DFT results

Crystal; Symmetry; System; Theory; Remark; Result; lab value
AlTaLi2; P4mm; -; r²SCAN; -; total magnetic moment per atom 0.00 μ_B/atom; -
CoTc3; P6_3/mmc; -; r²SCAN; -; ΔH_f 0.00 eV per atom; -
PdK2Si5S12; P4/mbm; P_{S} center; r2SCAN, against HSE06's band edges; -; "donor ionization energy 2.76 eV; ionization energy of the deepest defect level, measured from the nearer band edge 1.29 eV; acceptor level position above E_v 1.29 eV; classical energy barrier to non-radiative capture at the defect 1.55 eV"; -
SiAs2Se4; P4_2/m; -; HSE06; -; calculated electronic band gap 2.21 eV; -
TaCu2AgS4; P-42m; -; r²SCAN; -; cell volume per atom 22.9 Å3/atom; -
Al28In2Ru15Co15; P4/mmm; -; r²SCAN; -; "crystal density 7.43 g/cm3; decomposition energy (negative if stable) 25 meV atom⁻¹; crystal binding energy relative to isolated atoms 5.10 eV per atom; Fermi-level density of states 0.29 per eV per atom"; -
ordered In0.5Al0.5N; P3m1; -; r2SCAN+rVV10; -; "crystal density 5.49 g/cm3; crystal binding energy relative to isolated atoms 4.78 eV per atom"; -
TmNi2Ge2; I4/mmm; -; r²SCAN; -; bulk modulus B 135 GPa; -
ordered PtSn0.5Si0.5 (011); P2_1/m; -; PBEsol; -; surface energy 1.04 J m-2; -
Ba3SrHf4O12; I4/mmm; -; r²SCAN; -; "rigidity modulus 103 GPa; elastic modulus (E) 256 GPa"; -
Zn11I2O18 (0001); P-3; -; r²SCAN; may be polar; surface energy 1.13 J m-2; -
Al31BiSb16As16; C2; no spin; HSEsol; -; crystal density 4.23 g/cm3; -
WNi13Pd2Al4; P4/m; -; r²SCAN; -; "rigidity modulus 96 GPa; elastic modulus (E) 250 GPa"; -
Sn6Fe5MnTm; Cmm2; -; r²SCAN; 4f moments left out; total magnetic moment per atom 0.00 μ_B/atom; -
AgAl5S8; Pmma; -; derived from HSE06, and from the study of doping limits (r2SCAN+rVV10, against HSE06's band edges); -; doping-limit window width 1.33 eV; -
ordered Ga0.5Al0.5Te; P6_3mc; -; optB86b-vdW; -; total magnetic moment per atom 0.00 μ_B/atom; -
Ag3S2O7; P-1; N_{O} center; the study of a defect (r2SCAN, against HSE06's band edges, with one trapped carrier's self-interaction removed); -; energy of formation of the defect with the Fermi energy at the gap centre, in the growth limit that favours it 2.20 eV; -
InAsSe3; R-3; -; r2SCAN+rVV10, with faces that a learned potential relaxed and DFT didn't; -; energy of formation of a 5 nm nanocrystal based on surface slabs optimised with an ML potential instead of DFT -0.259 eV per atom; -
Bi2ZnS4; Fd-3m; -; HSE06; -; calculated electronic band gap 0.96 eV; -
CdCaO2; I4_1/amd; -; HSE06; -; ΔH_f -2.04 eV per atom; -
zinc-blende GaN; F-43m; -; HSE06; -; cell volume per atom 11.4 Å3/atom; GaN (P63mc): volume 11.52 Å³/atom (diffraction)
Hf3C2P2; P-3m1; -; r²SCAN; -; ΔH_f -0.91 eV per atom; -
Hf2Sc2GeSe8; C2/m; -; r²SCAN; -; "crystal density 5.77 g/cm3; decomposition energy (negative if stable) 38 meV atom⁻¹; crystal binding energy relative to isolated atoms 4.93 eV per atom"; -
Pd3Pb3Bi4; I4/m; (114) surface; r2SCAN+rVV10; -; E_vac − E_F 4.19 eV; -
Cd4BH4I7; P3m1; -; r2SCAN+rVV10; -; "crystal density 5.27 g/cm3; decomposition energy (negative if stable) 27 meV atom⁻¹; crystal binding energy relative to isolated atoms 2.41 eV per atom"; -
Gd2KH2Se2 (0001); P6_3/mmc; -; r²SCAN; -; E_vac − E_F 1.61 eV; -
Ti7Hf15RhBiO48; Cmm2; -; the Bethe-Salpeter equation (on r2SCAN's bands); -; S_1 exciton binding energy (BSE) 0.347 eV; -
IrZr2; I4/mcm; -; r²SCAN; -; ΔH_f -0.73 eV per atom; -
CaGe (100); P2_1/c; -; r²SCAN; -; IP 2.76 eV; -
RbH2S3; P1; -; r2SCAN+rVV10; -; cell volume per atom 23.5 Å3/atom; -
Al16NiPb7Se16S16; P2; -; HSEsol; -; calculated electronic band gap 1.99 eV; -
NiLa2Si; Pmc2_1; -; r²SCAN; -; bulk modulus B 65 GPa; -